Within HSE, Fr3RbCu4 [Pmmm, #47] is found to have a ΔHf of 0.47 eV per atom. Ti7Ni6 [R-3m, #166] (+1.5% biaxial strain in the (0001) plane) was studied in r²SCAN, where its a equals 4.909 Å, its c lattice constant equals 25.55 Å, its mass per unit volume equals 6.420 g/cm3, its ⟨dNN⟩ equals 2.513 Å, its shortest Ni–neighbor distance in the first coordination shell equals 2.409 Å and its longest Ni bond length in the first coordination shell equals 2.973 Å. 2H-ScCuO2 (+1.2% shear strain between [1-100] and [11-20]) was studied in CHGNet 0.3.0+D3(BJ) (machine-learned potential), where its strain energy equals 0.246 meV atom⁻¹ and its stress in shear equals 0.509 GPa. Within r²SCAN, LaCoH5 [Immm, #71] (at 6 GPa) is found to have a N(E) within ~0.2 eV of EF of 0.098 states/eV per atom. Within r²SCAN, La2CuO4 [Cmce, #64] (+1.5% uniaxial strain along [010]) is found to have a calculated E_gap of 0.00 eV. Within AM05, La3PtPd8 [R-3m] is found to have a N(E) within ~0.4 eV of EF of 0.592 states/eV per atom. Within WC, Nb2TaW6 [C2/m] (remark: doubtful: it includes the strain energy of another functional's geometry) is found to have a ΔHf of -0.07 eV per atom. Sc2FeAl4Ga2 [I4/mmm, #139] was studied in MS-PBEl, where its ΔHf equals -0.43 eV per atom. Within TASK, Ge2HgS2Te [P-3m1] is found to have a N(E) within ~0.2 eV of EF of 0.130 states/eV per atom. Within r2SCAN+D3(BJ), ScHOSe [Cmc21, #36] (remark: doubtful) is found to have an average electron effective mass of 1.82 m_e. Within GGA-PBEsol, Ru2Rh4CoCu [C222] (remark: doubtful) is found to have a largest local spin magnetic moment μ_spin of 1.190 μB. Within GGA-PBEsol, Ta2Nb2CN3 [Cm] (-3% uniaxial strain along [100]) is found to have a cell volume per atom of 10.4 Å3/atom. Within HSE06+D3(BJ), C18H10Cl2 [P-1, #2] (at 2 GPa) (remark: without LO-TO splitting) is found to have an ω_max(Γ) of 3248 cm-1. Within rev-vdW-DF2, BiSF [P3m1, #156] is found to have an average electron effective mass of 0.43 m_e. Within r²SCAN, alpha-NbO2 [I41/a] (at 6 GPa) is found to have a lowest optical phonon frequency at Γ (imaginary shown as negative) of 66.75 cm-1. Within MACE-MPA-0 (machine-learned potential), TlPtF3 [Pm-3m, #221] is found to have a G_VRH of 15.74 GPa, an isotropic Young's modulus in the Voigt–Reuss–Hill (VRH) scheme of 44.30 GPa, an elastic constant C11 of 107.8 GPa, an elastic constant C12 of 65.17 GPa, an elastic constant C44 of 12.82 GPa and a Poisson's ratio νH in the Hill approximation of 0.407. Na5CuN2 [I4/mmm, #139] (+1% uniaxial strain along [001], other dimensions held) was studied in WC, where its calculated E_gap equals 0.00 eV. CoNbO3 [R-3, #148] was studied in LDA (remark: not the ground state), where its largest local spin magnetic moment μ_spin equals 1.954 μB. TaAsSe [Immm] (on the lattice of TaAsTe) was studied in vdW-DF3-opt1, where its N(E) within ~0.2 eV of EF equals 0.520 states/eV per atom. Hf4AlC3 [P63/mmc] (on the lattice of Hf4InC3) was studied in r²SCAN, where its reflectance at 589 nm equals 50.52 %, its refractive index at 589 nm equals 3.320, its extinction coefficient k at 589 nm equals 2.860, its refractive index at 193 nm equals 1.919 and its extinction coefficient k at 193 nm equals 1.791. Within PET-OMat-S+D3(BJ) (machine-learned potential), LiVPtCd [F-43m] is found to have a polycrystalline longitudinal sound velocity of 4.506 km/s, a polycrystalline transverse sound velocity of 1.959 km/s and an elastic Debye temperature θD of 269.9 K. Ti2Ag [Cmmm] was studied in HSE, where its magnetic moment equals 0.84 μ_B/atom. CdV2O4 [Cmcm, #63] was studied in r²SCAN (remark: not the ground state; doubtful: it relaxed to a cell whose proportions differ from the given one's by over 8%), where its cell volume per atom equals 10.5 Å3/atom. Experimentally, CdV2O4 (Fd-3m) has a volume of 11.74 Å³/atom (diffraction). Within r²SCAN, rock-salt ZnSe (at 8 GPa) is found to have a cell volume per atom of 17.3 Å3/atom. In the lab, ZnSe (F-43m) at ambient pressure shows a volume of 22.55 Å³/atom (diffraction).